First-principles data

| Formula | Symmetry | System | Functional | Remark | Result | experiment |
|---|---|---|---|---|---|---|
| Sr2CrSnO6 | Fm-3m, No. 225 | - | SevenNet-0 (machine-learned potential) | - | atomic volume 13 Å3/atom | - |
| ScB5P6 | Amm2, No. 38 | - | r²SCAN | - | near-Fermi-level density of states (DOS, window half-width ≈ 0.4 eV) 0.190 states/eV per atom | - |
| wurtzite lithium iodide | - | - | GW (G0W0@PBEsol) | - | calculated bandgap energy 6.5 eV | LiI (P63mc): optical gap = 6.12 eV (film, exciton spectrum) |
| TaMoS2Se2 | P3m1, No. 156 | - | PBE+D3(BJ) | - | atomic volume 19 Å3/atom | - |
| elemental antimony (Sb) | P63/mmc, No. 194 | - | PBE+D3(BJ) | - | atomic volume 26 Å3/atom | volume = 25.11 Å³/atom (diffraction) |
| CsPbBrI2 perovskite | P4/mmm | - | PBEsol | - | calculated minimum direct energy gap 1.142 eV | - |
| MgCdZn2S4 | P3m1, No. 156 | uniaxial strain ε = -1% along [0001] | PET-OMAD-S (machine-learned potential) | - | atomic volume 21 Å3/atom | - |
| In6GaP7 | R3m, No. 160 | at the lattice parameters of In6GaAs7 | PBEsol | - | mean nearest-neighbour (NN) spacing 2.592 Å; average distance from the P site to its 4 nearest neighbors 2.613 Å | - |
| aluminium nitride (AlN) | - | - | MEAM (force field) | - | bulk modulus B_0 236 GPa | bulk modulus = 210 GPa (wurtzite, derived from measured elastic constants) |
| platinum (Pt) | - | - | PBEsol | - | atomic volume 15 Å3/atom | volume = 15.09 Å³/atom (diffraction) |
| AuAgZn2 | Fm-3m, No. 225 | - | r²SCAN | - | ΔH_f -0.2 eV atom⁻¹ | - |
| NaLiFe2F6 | Amm2 | -1% uniaxial strain along [100] | PBEsol | - | atomic volume 11 Å3/atom | - |
| Ti2CN | C2/m | - | r²SCAN | - | near-Fermi-level density of states (DOS, window half-width ≈ 0.4 eV) 0.306 states/eV per atom; total energy with respect to the Cm-ordered phase 3.233 meV/atom | - |
| InGa2P2Sb | P3m1, No. 156 | - | PBE+D3 | - | minimum optical phonon frequency ω_min at the Γ point (imaginary modes negative) 38.83 cm^-1 | - |
| Fe2Re | P63/mmc | - | PBE | - | near-Fermi-level density of states (DOS, window half-width ≈ 0.4 eV) 1.090 states/eV per atom; near-E_F spin polarization 11.75 %; maximum local spin moment 1.356 Bohr magnetons | - |
| Sr3ZrSn2O9 | Pmm2, No. 25 | - | PBEsol | - | atomic volume 14 Å3/atom | - |
| NaBiTe2 | Fdd2, No. 43 | - | MACE-MPA-0 (machine-learned potential) | - | ΔH_f -0.5 eV atom⁻¹ | - |
| InAl2Sb3 | I-4m2, No. 119 | - | PET-MAD-S 1.6+D3(BJ) (machine-learned potential) | - | polycrystalline shear modulus in the Voigt-Reuss-Hill approximation 23.84 GPa; Young's modulus (Voigt–Reuss–Hill average) 61.61 GPa; C11 86.83 GPa; C12 22.87 GPa; C13 39.04 GPa; C33 69.23 GPa | - |
| Ba3SrNb2O9 | P-3m1, No. 164 | +2.25% shear, axes [1-100] and [11-20] | PET-MAD-S 1.6 (machine-learned potential) | - | E_strain 1.580 meV/atom; shearing stress 1.448 GPa | - |
| PdNi | R-3m, No. 166 | - | MEAM (force field) | - | energy difference ΔE with respect to the C2/m phase 37.61 meV/atom | - |
| LiScSe2 | Imma, No. 74 | - | PBEsol | doubtful | low-frequency dielectric constant 27 | - |
| HfZrTi2Si8 | Cm, No. 8 | - | PBE | - | ΔH_f -0.6 eV atom⁻¹ | - |
| ordered Nb0.5Ta0.5C | P-6m2, No. 187 | - | r²SCAN | - | near-Fermi-level density of states (DOS, window half-width ≈ 0.2 eV) 0.442 states/eV per atom; mean carrier speed at the Fermi energy 6.083 10⁵ m/s | - |
| Be3Cd4SeTe6 | Cm | - | PET-MAD-S 1.6 (machine-learned potential) | - | minimum optical phonon frequency ω_min at the Γ point (imaginary modes negative) 28.53 cm^-1 | - |